Simulation summary

AM05 run on BaSrLa2I10 in C2 finished: volume = 39.1 Å³ per atom
GGA-PBEsol run on HfTiMoAu in P4mm finished: volume = 17.1 Å³ per atom
LDA run on trigonal Al2BiGa2P3 in P3m1 finished: volume = 22.2 Å³ per atom
GGA-PBEsol run on sphalerite-type cadmium(II) selenide finished: volume = 28.1 Å³ per atom [measured: CdSe (P63mc): volume = 28.05 Å³/atom (diffraction)]